Calculated properties

Ni2Sn (space group P63/mmc); DFT (PBEsol); C<sub>33</sub> 310.9 GPa; C<sub>44</sub> 30.13 GPa; Hill-averaged Poisson ratio 0.382; polycrystalline longitudinal sound velocity 4.840 km s⁻¹; aggregate shear-wave velocity V<sub>S</sub> 2.118 km s⁻¹; elastic Debye temperature θ<sub>D</sub> 299.3 K
CoFe (space group Cmmm, orthorhombic); DFT (PBE); N(E<sub>F</sub>) 0.837 states/eV per atom; average band velocity magnitude at E<sub>F</sub> 3.765 10⁵ m/s; spin polarization around the Fermi energy -62.06 %; max. atomic spin moment m<sub>s</sub> 2.618 μ_B; energy per atom referenced to the Imma structure 25.43 meV/atom; vs observed: Fe0.5Co0.5 (alloy): ordered moment 2.9 μB (for Fe, neutron diffraction)
Ru<sub>2</sub>NiAgAl<sub>4</sub> (space group R-3m, rhombohedral); SevenNet-0 (machine-learned potential); min. optical phonon freq. at Γ (imag. as negative) 84.37 cm^-1
Sb (space group P6/mmm, hexagonal); RPBE+D3; average volume per atom 28.6 Å³ per atom; vs observed: Sb (R-3m): volume 29.96 Å³/atom (4 K, diffraction)